formula	space group	case	theory	remark	mean atomic volume [Å³/atom]	measured
Ni2Y2CSi2	No. 12	pressure: 1.5 GPa	r²SCAN	-	15	-
AlTi3In3As7	No. 160	-	MACE-MPA-0 (machine-learned potential)	-	25	-
stannite InZn2CuS4	No. 121	-	TM	-	20	-
In3Ga2P4As	Imm2	-0.5% biaxial strain in the (001) plane	GGA-PBEsol	-	24	-
In4AlGaN6	Pm	-	HSE	-	14	-
Hg4Cd2Se5S	No. 8	-	r²SCAN+D4	-	28	-
PtCo5Mo2	No. 38	-	SevenNet-0 (machine-learned potential)	-	12	-
Sn2Ru	No. 140	-	GGA-PBEsol	-	19	volume = 19.37 Å³/atom (diffraction)
ScO2	No. 12	+3% axial strain in the [100] direction	r²SCAN	-	11	-
ordered Sc0.25Al0.75N	No. 38	-0.8% axial strain in the [010] direction	PET-OMAD-S (machine-learned potential)	-	11	-
Nb2Cu4TlKS8	No. 6	-	HSE	-	25	-
ordered SnS0.6Te0.4	No. 12	-	r²SCAN	-	28	-
CaSiO2S	P4mm	-	LAK	-	14	-
AlSbO4	P3121	-	vdW-DF2	-	16	-
B2PN	P-4m2	-	GFN1-xTB (tight binding)	-	9	-
Hg2GeO4	Fddd	-	GGA-PBEsol	-	15	volume = 14.35 Å³/atom (diffraction)
AgYOS	No. 166	-	r²SCAN50	-	17	-
Al3As2Sb	No. 119	(001) biaxial strain, ε = -3%	GGA-PBEsol	-	24	-
Ti3Ta3Al2C4	P-3m1	-	GGA-PBEsol	-	13	-
BaCaZn2Cd2	P-3m1	-	BEEF-vdW	-	29	-
Heusler ZrNi2In	Fm-3m	-	TM	-	15	-
H4NF	No. 186	pressure: 9 GPa	r²SCAN	-	7	H4NF (P63mc) at ambient pressure: volume = 10.17 Å³/atom (diffraction)
MgSrSSe	No. 160	-	PET-OMat-S+D3(BJ) (machine-learned potential)	-	23	-
Ga2Cs2As2O	No. 12	-	HSE	-	27	-
Al4Ag	No. 166	-	PET-OMAD-S (machine-learned potential)	-	16	-
MgK2GeSeS3	No. 8	-	r²SCAN	-	25	-
alpha-NaFeO2-type HfSrN2	No. 166	(0001) biaxial strain, ε = +1%	r²SCAN	-	14	-
Pd5FeRu2	No. 139	-	r²SCAN	not the ground state; doubtful	14	-
LaRh2Zn3	P6/mmm	+2% uniaxial strain along [1-100]	HISS	-	18	-
Ni2HfSi2	No. 139	pressure: 15 GPa	DFT-LDA	-	12	-
NbLaBa2O6	No. 87	-0.8% axial strain in the [100] direction	GGA-PBEsol	-	16	unstrained NbLaBa2O6 (C2/m): volume = 16.10 Å³/atom (diffraction)
In2ZnSiN4	No. 121	-	PBE0	-	13	-